| compound | symmetry | system | functional | remark | result | expt. |
|---|---|---|---|---|---|---|
| PdPtGe2 | Pmc21 | 1 + 1 superlattice | PBE | - | ρ_calc 11.10 g/cm³; mean nearest-neighbour distance 2.511 angstrom; a 3.684 angstrom; b lattice parameter 6.245 angstrom; lattice parameter c 5.812 angstrom; average distance d_avg from Pd to the 10 nearest atoms 2.766 angstrom | - |
| cesium vanadium iodide CsVI₃ | P6₃/mmc, No. 194 | - | r2SCAN+rVV10 | - | largest on-site spin moment 2.654 μ_B | ordered moment 1.6 μB (CsNiCl3 type, for V, extrapolated to 0 K) |
| rock salt HfN | - | - | WC | - | N(E) within ~0.4 eV of E_F 0.297 states/eV per atom | - |
| BaSrTaSnO₆ | P4mm, No. 99 | 1/1 superlattice | r2SCAN | - | N(E) within ~0.4 eV of E_F 0.242 states/eV per atom | - |
| hcp Pd | - | - | r2SCAN | doubtful | N(E) within ~0.4 eV of E_F 1.646 states/eV per atom | - |
| indium gallium selenide InGaSe₂ | - | nanosheet, 180°-twisted bilayer with Se in the hollow position | PBEsol+D3(BJ) | - | calculated energy band gap 0.93 eV | - |
| Ti₂CuRuNi₂Al₂ | P4mm, No. 99 | 1/1 superlattice | PBE | - | net magnetization 0.05 μB/atom | - |
| Ta4Si3Ge | Pmmm | - | PBEsol | - | N(E) within ~0.4 eV of E_F 0.432 states/eV per atom | - |
| B2CTe | - | sheet, two layers, parallel, B over Te | rev-vdW-DF2 | - | N(E) within ~0.2 eV of E_F 0.265 states/eV per atom; adhesion energy between the two layers 0.536 J/m^2 | - |
| GeC | - | sheet, two layers, turned 180°, C over Ge | HSE06 | - | calculated lowest direct bandgap 2.911 eV | - |
| indium aluminum gallium antimonide In₂AlGaSb₄ | Pm, No. 6 | 2/2 superlattice | PBEsol | - | V/N 31.8 Å³ per atom | - |
| TaInSeS | Pmc2₁, No. 26 | 2/2 superlattice | PBEsol | - | V/N 21.7 Å³ per atom | - |
| CsNiCl3-type CsCdBr₃ | - | - | PBEsol | - | a 7.621 angstrom; lattice parameter c 6.697 angstrom; ρ_calc 4.782 g/cm³; mean nearest-neighbour distance 2.973 angstrom; average distance d_avg from Cd to the 6 nearest atoms 2.764 angstrom | a = 7.681, c = 6.726 Å, density 4.77 g/cm³ (hexagonal) |
| SnGe₃S₄ | Pm, No. 6 | - | PET-OMat-S (machine-learned potential) | - | V/N 22.5 Å³ per atom | - |
| Ni4GeSi3 | Pm | - | MACE-MPA-0 (machine-learned potential) | - | shear modulus (VRH average) 70.30 GPa; Young's modulus (Voigt–Reuss–Hill average) 183.5 GPa | - |
| rock salt ScN | Fm-3m, No. 225 | - | PBE | - | shear modulus (VRH average) 155.6 GPa; Young's modulus (Voigt–Reuss–Hill average) 370.3 GPa; second-order elastic constant C11 385.6 GPa; second-order elastic constant C12 105.6 GPa; second-order elastic constant C44 167.0 GPa; Hill-averaged Poisson ratio 0.190 | - |